First-principles data

BaTiO3 (barium titanate) in Amm2, no. 38
functional: HSE06
calculated E_g^dir: 3.789 eV
lab value: BaTiO3 (tetragonal, P4mm): smallest direct gap 3.13 eV (single crystal, 298 K, from k^2 extrapolation, optical absorption edge)

NaC (sodium carbide) in I41/acd, no. 142
functional: LDA
calculated E_g^dir: 3.325 eV

ScInN2 in P-3m1, no. 164, uniaxial strain ∥ [0001]: +1.2%
functional: LDA
calculated E_g^dir: 0.984 eV

GeSi3 in P2/m, +0.5% uniaxial strain along [100]
functional: HSE06@PBE
calculated E_g^dir: 0.989 eV

In4Se3S in P3m1, no. 156, (0001) in-plane biaxial strain of +1%
functional: PBEsol+D3(BJ)
calculated E_g^dir: 0.188 eV

InGaS2, sheet, -3% biaxial strain in its plane
functional: HSE06@PBE
calculated E_g^dir: 3.376 eV

cubic cadmium fluoride
functional: PBE+D3(BJ)
calculated E_g^dir: 3.454 eV
lab value: smallest direct gap 8.4 eV

SnCdSe2 in R3m
functional: GLLB-SC
calculated E_g^dir: 2.002 eV

Sn2ZrTiO6 in P4/mmm, no. 123
functional: PBE0
calculated E_g^dir: 2.904 eV

La2YAl3O9 in Cmmm, no. 65
functional: HSE06@PBE
calculated E_g^dir: 5.258 eV

Pb2ZrSnO6 in Amm2, no. 38
functional: PBE0@PBE
calculated E_g^dir: 4.321 eV

alpha-tungsten trioxide in P4/nmm, no. 129
functional: rev-vdW-DF2
calculated E_g^dir: 0.549 eV
lab value: WO3 (P21/c): smallest direct gap 3.5 eV (direct optical gap, photoelectrochemical)

MgSn2O3 in P3m1, no. 156
functional: revTPSS
calculated E_g^dir: 0.522 eV

HfPtSSe3, freestanding sheet
functional: PBEsol
calculated E_g^dir: 0.809 eV

BiScO3 in I4/mcm
functional: r2SCAN
calculated E_g^dir: 1.651 eV

SnSi5C6 in Cm, no. 8, (001) in-plane biaxial strain of -3%, no out-of-plane cell relaxation
functional: HSE06@PBE
calculated E_g^dir: 2.389 eV